Ga3B3N5As (space group P3m1) (-2.4% biaxial strain in the (0001) plane, other dimensions held) was studied in r2SCAN+D4, where its calculated band gap E_g equals 0.0 eV.
Within GGA-PBEsol, NbAl2 (space group No. 139) (lattice fixed to that of MoAl2) is found to have a calculated band gap E_g of 0.0 eV.
ScAlN2 (space group No. 123) (lattice fixed to that of ScGaN2) was studied in PW91, where its calculated band gap E_g equals 0.8 eV.
CuZnSn2O6 (space group No. 146) (at 4 GPa) was studied in HSE, where its calculated band gap E_g equals 0.0 eV.
NbTiSi4 (space group No. 12) (ε_biax = -0.75% in the (001) plane) was studied in GGA-PBEsol, where its calculated band gap E_g equals 0.0 eV.
Within HSE06@PBE, MgZnO2 (space group No. 160) (ε_biax = +1% in the (0001) plane) is found to have a calculated band gap E_g of 3.3 eV. Measurements on Mg0.5Zn0.5O (alloy) find a band gap of 4.5 eV (film, metastable solid solution).
MgZn3O4 (space group No. 8) (+1% [001] uniaxial strain) was studied in PBE+D3(BJ), where its calculated band gap E_g equals 1.3 eV. When MgZn3O4 (alloy, P63mc) is measured, the band gap is 3.83 eV (film, optical absorption).
Within AM05, TlGaSeTe (space group No. 5) (remark: doubtful: the gap is so narrow that the bands may be crossed or inverted) is found to have a calculated band gap E_g of 0.1 eV.
Within PBE+D3(BJ), PbCdI4 (space group R-3m) is found to have a calculated band gap E_g of 1.9 eV.
Within LDA, AlBN2 (space group No. 156) is found to have a calculated band gap E_g of 4.0 eV.
Within PBE0@PBE, orthorhombic Cd2SnO4 is found to have a calculated band gap E_g of 2.4 eV.
Pb3HgS3Se (space group No. 6) was studied in HSE, where its calculated band gap E_g equals 0.8 eV.